Calculated properties

monoclinic AlNbO4 [C2/m], -1.6% uniaxial strain along [010] by r²SCAN+rVV10 → directionally averaged hole effective mass (harmonic mean) 2.899 mₑ
Tl2Al2Se3S [Pm] by HSE06 (remark: doubtful) → real refractive index (193 nm) 2.124
Ta2Mn [I4/mmm] by LAK → density of states N(E) averaged over approximately EF ± 0.2 eV 0.322 states/eV per atom, avg. Fermi velocity vF 6.239 10⁵ m/s
PbGeSO6 [P312] by PBEsol → directionally averaged hole effective mass (harmonic mean) 0.596 mₑ, Voigt–Reuss–Hill shear modulus 60.87 GPa, Young's modulus (Voigt–Reuss–Hill average) 158.3 GPa, single-crystal elastic constant C11 282.1 GPa, single-crystal elastic constant C12 120.8 GPa
NaLi3O4 [P1], P1 ordering by HSE06+BSE (remark: doubtful: the cells may differ in a second way, such as a distortion that only some of them made, so their differences needn't come from the stated change) → lowest direct exciton binding energy 3.196 eV
CdSc2SnO6 [R3], +1% axial strain along [0001] at fixed cross-section by r²SCANh → calculated VBM–CBM gap 4.05 eV
BiO2 [C2/c], under biaxial strain of +3% in the (100) plane by HSE06 (remark: doubtful: two programs disagree under PBEsol) → total energy per atom referenced to zero strain 9.416 meV/atom
Ti2Sn2SSe7 [P3m1] by r²SCAN+D3(BJ) → enthalpy of formation -0.65 eV atom⁻¹
In3Ga3P5As [P3m1], +2% uniaxial strain along [1-100] by optB88-vdW → calculated VBM–CBM gap 0.42 eV
CdF2, 2D form by LDA → conduction band minimum below the vacuum level 5.34 eV
Mo8Cr [I4/mmm] by PBEsol → K0 278 GPa
WCo2Ni [P4/mmm], +2.4% axial strain along [001] at fixed cross-section by PBEsol (remark: doubtful: the average over energy may be far from the value at the Fermi level itself, and can even change the other way) → density of states N(E) averaged over approximately EF ± 0.2 eV 0.560 states/eV per atom
TiAl2Pt [P4/mmm] by PBEsol → enthalpy of formation -0.79 eV atom⁻¹
Ti3Pt3Ge2Si [Imm2], under biaxial strain of -0.8% in the (001) plane by r2SCAN → directionally averaged hole effective mass (harmonic mean) 0.653 mₑ, total energy per atom referenced to zero strain 1.560 meV/atom, mean in-plane normal stress in the tension-positive convention -1.671 GPa
Pb3GeO [Pm-3m] by PBEsol+SOC (remark: doubtful) → density of states N(E) averaged over approximately EF ± 0.2 eV 0.264 states/eV per atom
tetragonal perovskite SrRuO3 [I4/mcm], under biaxial strain of +1.2% in the (100) plane by r2SCAN → magnetic moment per atom 0.41 μB per atom; vs observed: unstrained SrRuO3 (orthorhombic perovskite, Pnma): saturation moment per atom = 0.32 μB (single crystal, magnetization)
Ge2S3Te, sheet, -0.8% biaxial strain in its plane by r²SCAN+rVV10 → density of states N(E) averaged over approximately EF ± 0.2 eV 0.216 states/eV per atom
V2Fe3Pt3 [Pmmm] by r2SCAN (remark: doubtful) → magnetic moment per atom 0.47 μB per atom
TaCo5 [Cmmm], AFM stacking of FM (100) layers by PBEsol (remark: doubtful: a label or description may not fit the structure that was computed) → a 3.532 angstrom, lattice parameter c 3.540 angstrom
Ga6AlSb6As [R3m], at 2 GPa by MS0 → density of states N(E) averaged over approximately EF ± 0.4 eV 0.046 states/eV per atom
MoCoNi2Si5 [Imm2], under biaxial strain of -2% in the (100) plane by r2SCAN → a 3.850 angstrom, b lattice parameter 3.713 angstrom, lattice parameter c 16.34 angstrom, ρ_calc 5.866 g cm⁻³, ⟨dNN⟩ 2.295 angstrom, shortest Co–X distance (X in the first shell) 2.294 angstrom
In4GaP4Bi [R3m] by PET-MAD-S 1.6 (machine-learned potential) (remark: without LO-TO splitting) → ω_max(Γ) 354 cm-1
In5AlP5Sb [P3m1], uniaxial strain ∥ [1-100]: +1% by PBEsol → average volume per atom 26.0 Å³/atom
BaTa2S6 [C2/m] by PET-OMat-S (machine-learned potential) → enthalpy of formation -1.13 eV atom⁻¹